Calculated properties

Q: What does r2SCAN give for La₄Mg₃Al (R3̄m)?
A: The crystallographic density Dx is 4.48 g/cm^3, the decomposition energy (negative if stable) is 17 meV per atom, the cohesive energy is 3.25 eV per atom and the total density of states (TDOS) at EF is 1.09 per eV per atom.

Task: estimate the a Pourbaix diagram (r²SCAN, with tabulated energies of ions and oxides) result for MnTaO₄ (P1̄) (pH: 7).
Answer: ΔG_pbx (pH 7, 1.23 V) 0.03 eV per atom, mole fraction of constituent elements other than O and H leached or evolved as gas at 1.23 V, pH 7 0.00 % and volume of O-bearing solid corrosion products normalized to the volume of material consumed (pH 7, 1.23 V) 1.1

Q: What does r2SCAN give for GdRu₂Si₂ (I4/mmm) (remark: the magnetic order is undecided)?
A: The maximum magnetic moment on an individual atom is 7.10 μ_B, the μ_0M_s is 1.00 T, the absolute spin polarisation at the Fermi level is 13 % and the energy by which FM order is favored over the best competing order is 3 meV per magnetic atom.
Experiment gives GdRu2Si2 (I4/mmm) an ordered moment of 6.98 μB (for Gd, at 5 K, by neutron diffraction, on a powder) and a saturation moment per atom of 1.4 μB (ThCr2Si2-type tetragonal, forced ferromagnetic, single crystal, 5 K, magnetization).

Task: estimate the r2SCAN result for a HfMoAl(100) slab (Amm2).
Answer: r2SCAN molecular adsorption energy of CH₄ -0.14 eV

Task: estimate the HSE06 result for Dy₄Zr₃SnO₁₄ (R3̄m) (remark: 4f levels left out).
Answer: calculated Eg 4.7 eV

Q: What does r²SCAN's harmonic phonons, and in part a learned potential's expansion of a structure that it relaxed and DFT didn't give for thallium calcium bromide (Cmcm)?
A: The band-gap ZPR with r2SCAN phonons is -194 meV, the Eg(300 K) − Eg(static) with r2SCAN phonons is -456 meV and the temperature derivative of the energy gap at T ≈ 300 K, with r²SCAN phonons is -1.150 meV/K.

Q: What does DD-r²SCANH with spin-orbit coupling give for ullmannite-type BiIrSe?
A: The DD-r²SCANH Eg(min. direct) − Eg(fundamental) is 0.44 eV.

Q: What does r2SCAN give for a Nb₃Si₂(111) slab (P4/mbm)?
A: The surface energy γ is 2.3 J/m2.